First-principles data

ordered In0.5Ga0.5Te (space group P-6m2, No. 187) by PBE+D3 => volume 33.9 Å³ per atom
ordered Sc0.5Ga0.5N (space group R-3m, No. 166), same cell size and shape as ScAlN2 by PET-OMat-S (machine-learned potential) => lowest optical phonon at the zone centre (negative if imaginary) 151.4 cm⁻¹
CaCu5 (space group P6/mmm) by CHGNet 0.3.0 (machine-learned potential) => elastic constant C44 31.11 GPa, Poisson's ratio (Hill average) 0.336, longitudinal speed of sound in a polycrystal 4.421 km/s, transverse speed of sound in a polycrystal 2.197 km/s, elastic Debye temperature 296.7 K
body-centered tetragonal indium by PET-OMat-S (machine-learned potential) => volume 27.5 Å³ per atom; vs observed: volume 26.14 Å³/atom (diffraction)
FeF2 (iron(II) fluoride) (space group P4_2/mnm, No. 136) by HSE06 (remark: doubtful: the step to a band edge, which was taken from another method's bands, may not hold here) => calculated smallest direct gap 3.959 eV
Ba3Y2S6 (space group I4/mmm, No. 139) by PET-OMAD-S (machine-learned potential) => volume 29.4 Å³ per atom
FeZnSSe (space group Cm, No. 8), under biaxial strain of +2.4% in the (001) plane by vdW-DF-cx (remark: doubtful) => density of states within about 0.4 eV of the Fermi level 0.720 states/eV per atom
cubic cesium lead bromide (space group Pm-3m, No. 221) by GW (G0W0@PBEsol) => calculated smallest direct gap 2.763 eV
Pt3Zn3As2 (space group Pmm2), on the lattice of Pt3Zn3Sb2 by PBEsol => mean distance to the nearest neighbour 2.604 Å, mean distance from the As site to its 12 nearest neighbours 2.916 Å
cubic perovskite GeTiO3 by PBE => volume 11.7 Å³ per atom
fcc scandium by MACE-MPA-0 (machine-learned potential) => volume 24.7 Å³ per atom; vs observed: volume 23.41 Å³/atom (diffraction)
kesterite Cu2ZnSnSe4 (space group I-4), +3% biaxial strain in the (100) plane by PBEsol => volume 23.2 Å³ per atom; vs observed: unstrained Cu2ZnSnSe4 (I-42m): volume 22.93 Å³/atom (diffraction)
ordered Zr0.5Ti0.5O2 (space group P2_1/m, No. 11) by PBE => calculated smallest direct gap 2.921 eV; vs observed: Zr0.5Ti0.5O2 (alloy, Pbcn): band gap 3.65 eV (diffuse reflectance at room temperature)
Ag11CuSn4 (space group Pm, No. 6), -3% biaxial strain parallel to (001), zero out-of-plane strain by PBE (remark: doubtful: the k-mesh, or the interpolation on it, may be too coarse) => density of states within about 0.4 eV of the Fermi level 0.250 states/eV per atom
InSbSeTe2 (space group Cm, No. 8) by PBE+D3(BJ) => density 6.505 g/cm³, mean distance to the nearest neighbour 2.865 Å, lattice constant a 19.26 Å, lattice constant b 4.178 Å, lattice constant c 7.330 Å, β of the conventional cell 98.89 °
Pb2TaSnO6 (space group P4/mmm, No. 123) by SevenNet-l3i5 (machine-learned potential) => volume 14.3 Å³ per atom
GeSiN2O (space group Cm, No. 8), -0.5% [100] uniaxial strain by RPBE+D3 => calculated band gap 3.55 eV
Mo3Fe3Sn2 (space group Amm2) by PBE (remark: doubtful: it includes the strain energy of another functional's geometry) => formation energy 0.29 eV per atom
AgAlPt3O8 (space group R3m, No. 160) by MACE-MPA-0+D3(BJ) (machine-learned potential) => elastic constant C44 4.64 GPa, Poisson's ratio (Hill average) 0.426
sinoite (disilicon dinitride oxide), P = 16 GPa by PBEsol => volume 10.3 Å³ per atom; vs observed: Si2N2O (Cmc21) at ambient pressure: volume 11.70 Å³/atom (diffraction)
Cu6GaBi (space group P-6m2, No. 187), +1% biaxial strain parallel to (0001), zero out-of-plane strain by AM05 => density of states within about 0.2 eV of the Fermi level 0.307 states/eV per atom
Sr3Hf2ZrO9 (space group P-3m1, No. 164) by PBE (remark: doubtful: it includes the strain energy of another functional's geometry) => formation energy -3.37 eV per atom
TiRuIrAl (space group P4mm, No. 99), under biaxial strain of +1.2% in the (110) plane by r²SCAN => energy relative to the unstrained cell 5.083 meV/atom, mean in-plane stress, positive in tension 5.254 GPa
Ta3Nb3V2N8 (space group P3m1), -0.8% biaxial strain in the (0001) plane by MACE-MPA-0 (machine-learned potential) => energy relative to the unstrained cell 2.836 meV/atom, mean in-plane stress, positive in tension -5.492 GPa
TiNbVN3 (space group Imm2), +3% uniaxial strain along [100] by r²SCAN+rVV10 => density of states within about 0.2 eV of the Fermi level 0.386 states/eV per atom, spin polarisation near the Fermi level 12.26 %, largest spin moment on one atom 1.868 μB
ordered Cd0.5Zn0.5S (space group P3m1, No. 156), P3m1 chemical order, 38% hetero-pairs by PBEsol => energy relative to the P3m1 order with 25% unlike pairs 0.080 meV/atom
ordered Sn0.5Ge1.5SiSb4 (space group Pm, No. 6) by PBEsol => formation energy 0.25 eV per atom
Ga4As3P (space group Cm), -2% biaxial strain in the (001) plane by LDA => electron effective mass 0.13 electron masses; vs observed: GaP0.25As0.75 (alloy, F-43m): electron mass 0.15 m_e (5.7e+18 carriers per cm³, 300 K, n-type, reflectivity and Faraday rotation)
La2CoHfO6 (space group P4/mmm, No. 123) by SCAN => calculated band gap 0.00 eV
AgHV2O6 (space group R3) by PBE => hole mass (harmonic mean over directions) 1.679 m_e
Ni4Sb3S5 (space group R3, No. 146) by LDA => density of states within about 0.4 eV of the Fermi level 0.531 states/eV per atom
KAuO2 (potassium aurate) (space group P-3m1, No. 164), same cell size and shape as AgAuO2 by PBEsol => mean distance to the nearest neighbour 2.276 Å, mean distance from the K site to its 8 nearest neighbours 2.687 Å